formula & space group & case & method & remark & result & lab value \\
\hline
In₃P₂Sb & No. 119 & (110) biaxial strain, ε = -0.5% & r2SCAN meta-GGA & without LO-TO splitting & top zone-centre optical mode 304 cm^-1 & In3P2Sb (alloy, F-43m): highest zone-centre phonon 295 cm⁻¹ (film, room-temperature Raman scattering) \\
LaNaO₆Sn₂ & No. 225 & at a pressure of 7.5 GPa & r2SCAN meta-GGA & - & effective mass of electrons 0.26 m_e & - \\
ordered Ta₁.₅Nb₀.₅O₅ & No. 6 & (010) biaxial strain, ε = -2.4% & HSE06@PBE & - & theoretical VBM–CBM gap 3.62 eV & - \\
cubic O₃SrTi & - & ε_[111] = +0.8%, uniaxial & SevenNet-l3i5+D3(BJ) (machine-learned potential) & - & average volume per atom 12.1 Å³ per atom & unstrained O3SrTi (Pm-3m): volume 11.85 Å³/atom (diffraction) \\
cubic perovskite O₃PbTi & - & - & optB88-vdW & doubtful & effective mass of electrons 0.68 m_e & - \\
Ti5NiGe3Si3 & Imm2 & - & DFT (PBEsol) & - & crystal density 5.634 g/cm³; mean nearest-neighbour (NN) spacing 2.431 Å; unit cell dimension a 4.773 Å; b-axis length 12.10 Å; unit-cell parameter c 6.125 Å; average distance from the Ti site to its first coordination shell 2.841 Å & - \\
Sc2InAlN4 & R-3m & R-3m order with 20% unlike pairs & DFT (PBEsol) & - & crystal density 5.515 g/cm³; mean nearest-neighbour (NN) spacing 2.187 Å; unit cell dimension a 3.133 Å; unit-cell parameter c 61.17 Å & - \\
ordered Hf₀.₅Zr₀.₅O₂ & No. 14 & - & MACE-MPA-0 (machine-learned potential) & - & average volume per atom 13.0 Å³ per atom & - \\
Ni₃Sb₂Sn₂ & No. 12 & [010]–[100] shear strain: +0.75% & DFT (PBEsol) & - & theoretical VBM–CBM gap 0.00 eV & - \\
VNbO4 & Cmmm & -3.6% uniaxial strain along [100] & DFT (PBEsol) & - & total magnetic moment per atom 0.31 μB/atom & - \\
ordered Al₂Mg₀.₅Zn₀.₅O₄ & No. 216 & (111) biaxial strain, ε = +2% & rigid-ion Morse (force field) & - & average volume per atom 9.6 Å³ per atom & - \\
PbSe & - & sheet & DFT (PBE) & doubtful & valence band maximum below the vacuum level 6.39 eV & - \\
ordered AlAs₀.₅Sb₀.₅ & No. 156 & - & optB88-vdW & - & theoretical minimum direct band gap 0.271 eV & - \\
CaFeMnP₂ & No. 119 & - & DFT (PBE) & - & total magnetic moment per atom 0.20 μB/atom & - \\
ordered In₀.₄Al₀.₆As & No. 5 & (001) biaxial strain, ε = -1% & DFT (PBE) & - & unit cell dimension a 13.04 Å; b-axis length 5.846 Å; unit-cell parameter c 9.279 Å; crystal density 4.488 g/cm³; mean nearest-neighbour (NN) spacing 2.507 Å; minimum first-shell distance around Al 2.468 Å & - \\
FeB-type PtY & - & ε_[001] = +1.2%, uniaxial & DFT (PBEsol) & - & average volume per atom 21.5 Å³ per atom & - \\